{"formula": "PbSnSe2", "sg": "R-3m", "case": "(11-20) surface, 8.5 Å film", "xc": "revTPSS", "theoretical minimum direct energy gap [eV]": 0.886}
{"formula": "ordered GaSe₀.₅S₀.₅", "sg": "P-3m1, No. 164", "case": "ultrathin sheet, 2-layer stack", "xc": "HSE06@PBE", "theoretical minimum direct energy gap [eV]": 2.696}
{"formula": "Ag3SnP7", "sg": "P21/m", "case": "(010) surface, 16.5 Å film", "xc": "GGA-PBEsol", "theoretical minimum direct energy gap [eV]": 0.262}
{"formula": "CdZn₂Se₃", "sg": "P6₃mc, No. 186", "case": "(10-10) surface plane, slab thickness = 7.1 Å", "xc": "HSE06@PBE", "theoretical minimum direct energy gap [eV]": 2.406}
{"formula": "ordered Cd₀.₅Zn₀.₅S", "sg": "R3m, No. 160", "case": "(11-20) surface plane, slab thickness = 6.0 Å", "xc": "PBE0@PBE", "theoretical minimum direct energy gap [eV]": 3.731}
{"formula": "In2GaP3", "sg": "I-4m2", "case": "(100) surface, 6.1 Å film", "xc": "HSE06@PBE", "theoretical minimum direct energy gap [eV]": 1.629}
{"formula": "ilmenite-type ZnSnO3", "sg": "R-3", "case": "(0001) surface, 9.5 Å film", "xc": "GGA-PBE", "theoretical minimum direct energy gap [eV]": 1.972, "experiment": "bulk ZnSnO3 (R-3): band gap 3.7 eV (powder, optical absorption)"}
{"formula": "HfZrO4", "sg": "Pmmn", "case": "(010) surface, 7.2 Å film", "xc": "HSE03", "theoretical minimum direct energy gap [eV]": 4.946}
{"formula": "MgNb2O6", "sg": "P-421m", "xc": "HSE06@PBE", "theoretical minimum direct energy gap [eV]": 4.559, "experiment": "MgNb2O6 (Pbcn): optical gap 4.2 eV (single crystal, 15 K, optical absorption edge)"}
{"formula": "zinc-blende Si₀.₅Ge₀.₅", "xc": "HSE06@PBE", "theoretical minimum direct energy gap [eV]": 2.501}
{"formula": "B1 silver chloride", "case": "(001) surface plane, slab thickness = 8.2 Å", "xc": "r2SCAN meta-GGA", "theoretical minimum direct energy gap [eV]": 3.026, "experiment": "bulk AgCl (Fm-3m): smallest direct gap 5.15 eV (single crystal, direct transition at zone centre)"}
{"formula": "Li₂FCl", "sg": "P3m1, No. 156", "case": "(11-20) surface plane, slab thickness = 14.2 Å", "xc": "r2SCAN0+D4", "theoretical minimum direct energy gap [eV]": 7.921}
{"formula": "ordered In₀.₅Ga₀.₅S₀.₂₅Se₀.₇₅", "sg": "Cm, No. 8", "case": "ultrathin sheet, 1L nanosheet", "xc": "HSE06@PBE", "theoretical minimum direct energy gap [eV]": 2.602}
{"formula": "beta-tin nitride", "case": "(0001) surface plane, slab thickness = 3.4 Å", "xc": "HSE06@PBE", "theoretical minimum direct energy gap [eV]": 2.420, "experiment": "bulk Sn3N4 (γ, spinel, Fd-3m): band gap 1.6 eV (direct, approximate)"}
{"formula": "InGa₅Te₆", "sg": "Cm, No. 8", "case": "ultrathin sheet, 2-layer stack", "xc": "HSE06 hybrid DFT", "theoretical minimum direct energy gap [eV]": 1.871}
{"formula": "CsRbAu2Se2", "case": "(010) film, about 11 Å thick (on the ordered crystal's own axes), with Na for the outermost Rb", "xc": "GLLB-SC", "theoretical minimum direct energy gap [eV]": 3.389}